crystal	symmetry	case	lab value	method	heat of formation [eV/atom]
Mo<sub>4</sub>NaS<sub>8</sub>	R3m	-	-	DFT-r2SCAN	-0.97
CaZrSe2	P63/mmc	-	-	DFT-HSE06	-1.71
I<sub>10</sub>NiY<sub>6</sub>	P-1	-	-	r2SCAN+rVV10	-1.41
half-Heusler LiMgSb	-	-	-	DFT-r2SCAN	-0.70
NaNbF6	R-3	-	-	DFT-r2SCAN	-3.36
GaGe<sub>5</sub>HoMn<sub>6</sub>	Cmm2	-	-	DFT-r2SCAN	-0.28
K<sub>2</sub>Lu<sub>3</sub>O<sub>6</sub>Tl	C2/m	-	-	DFT-HSE06	-2.66
NiAu(CN)3	C2/m	-	-	DFT-r2SCAN	0.44
rubidium calcium chloride (RbCaCl<sub>3</sub>)	R-3	-	-	r2SCAN+rVV10	-2.60
lithium osmate (LiOsO<sub>3</sub>)	P6<sub>3</sub>	-	-	DFT-r2SCAN	-1.47
N<sub>4</sub>ThTi<sub>2</sub>	Pna2<sub>1</sub>	-	-	DFT-r2SCAN	-1.72
cesium zinc borate fluoride	R32, no. 155	-	-	DFT-r2SCAN	-2.38
As<sub>4</sub>Ni<sub>2</sub>Rb	I4/mmm	-	-	r2SCAN+rVV10	-0.28
La<sub>2</sub>MoO<sub>5</sub>	I4/m	-	-	DFT-PBE	-2.89
BH<sub>7</sub>NNa	Cc	no spin	-	DFT-r2SCAN	-0.35
antimony telluride (Sb<sub>2</sub>Te<sub>3</sub>)	Cmcm	-	Sb2Te3 (R-3m): formation enthalpy = -59.05 kJ/mol (powder, 298 K, EMF with glycerol electrolyte)	r2SCAN+D4	0.04